DFT results

Compound	Symmetry	Case	Method	Remark	Highest Γ-point phonon frequency [cm⁻¹]	measured
delafossite PdCoO2	-	+1.2% biaxial strain in the (0001) plane	PET-MAD-S 1.6 (machine-learned potential)	without LO-TO splitting	696	unstrained PdCoO2 (delafossite, R-3m): highest zone-centre phonon = 730 cm⁻¹ (single crystal)
YCo3B2	P6/mmm, no. 191	at 15 GPa	DFT-PBEsol	without LO-TO splitting	690	-
stannite copper cadmium tin selenide	I-42m, no. 121	-	DFT-PBEsol	without LO-TO splitting	224	-
Sc2In2C	R-3m	-	MACE-MPA-0 (machine-learned potential)	without LO-TO splitting	404	-